Within HSE, chalcopyrite TlAgSe2 (I-42d, tetragonal) is found to have a volume of 29.3 Å³/atom. As measured, TlAgSe2 (P-31m) has a volume of 28.01 Å³/atom (diffraction).

Within r2SCAN+rVV10, LiGe3SbTe5 (R3m) is found to have a density of 5.98 g/cm³, an energy above competing phases of 33 meV/atom and a cohesive energy of 3.13 eV/atom.

Within r2SCAN+rVV10, Cs2CeI6 (Fm-3m, cubic) is found to have a density of 4.70 g/cm³, an energy above competing phases of -12 meV/atom and a cohesive energy of 3.20 eV/atom.

Within PBEsol+U+V, Li4Co3CrO8 (R-3m) (element: Cr) is found to have a mean U by linear response of 6.16 eV, a mean V to the ligands by linear response of 0.92 eV and a d share of the valence-band top by PBEsol+U+V of 18 %.

BaInAl (P-6m2, hexagonal) was studied in r²SCAN, where its net magnetic moment equals 0.00 μB/atom.

Ba2N2(CN2) (C2/m, monoclinic) was studied in r²SCAN, where its calculated band gap equals 0.00 eV.

Ta5NiAl2 (I4/mcm, tetragonal) was studied in r²SCAN, where its formation energy equals -0.23 eV/atom.

Within r2SCAN+U, Li2Fe3Te2O12 (R-3, rhombohedral) is found to have a volume of 10.0 Å³/atom.

WMn2Fe2B5 (I4_1/a, tetragonal) was studied in r²SCAN (remark: the magnetic order is undecided), where its largest atomic moment equals 2.47 μB, its magnetisation equals 1.23 T, its size of the spin polarisation at Fermi level equals 4 % and its lead of parallel spins over the best other order equals 2 meV per magnetic atom.

Within r²SCAN, monoclinic RuP4 is found to have a volume of 15.5 Å³/atom. Experiment gives RuP4 (P-1) a volume of 15.44 Å³/atom (diffraction).

Within r2SCAN+rVV10, LaIrI (P-3m1, trigonal) is found to have an exfoliation energy of 13.6 meV/Å².

Within r²SCAN, Ca2VN3 (Cmcm, orthorhombic) is found to have a density of 3.69 g/cm³, an energy above competing phases of 145 meV/atom and a cohesive energy of 5.14 eV/atom.